With HSE06, we obtain for Ag₂Mg₂P₄Sr₃ in P3̄m1 (+1% equibiaxial strain in (101̄0)) an atomic volume of 23.7 Å^3/atom.
Calculations on SnZr₂ in P6₃/mmc with r2SCAN (remark: doubtful) yield a phonon-limited basal-plane resistivity at 300 K of 85.46 micro-ohm cm, an e-ph resistivity at 300 K (I ∥ c) of 25.55 micro-ohm cm, an electron-phonon coupling parameter of 0.123 and an electronic mean free path at T = 300 K of 11.68 nm.
With PBEsol, we obtain for PdSeTe in P2₁/m a theoretical band gap Eg of 0.00 eV.
Calculations on InSb-I with PBEsol yield an atomic volume of 34.7 Å^3/atom. Experiment gives it a volume of 34.12 Å³/atom (diffraction).
With MACE-MPA-0 (machine-learned potential), we obtain for AsLi₂Na in R3m a Voigt–Reuss–Hill shear modulus of 16.45 GPa, a VRH Young's modulus of 40.87 GPa, a second-order elastic constant C11 of 79.17 GPa, a second-order elastic constant C12 of 19.70 GPa, a second-order elastic constant C13 of 8.65 GPa and a second-order elastic constant C33 of 32.15 GPa.
Calculations on Ca₂GaNPt in P4/mmm with PET-OMat-S (machine-learned potential) yield an atomic volume of 19.8 Å^3/atom.
With r2SCAN+rVV10, we obtain for OSnZn₃ in Pm3̄m a density of states within about 0.2 eV of the Fermi energy of 0.318 states/eV per atom.
Calculations on Au₃TaTe₄ in P4̄3m with r2SCAN yield an atomic volume of 31.0 Å^3/atom.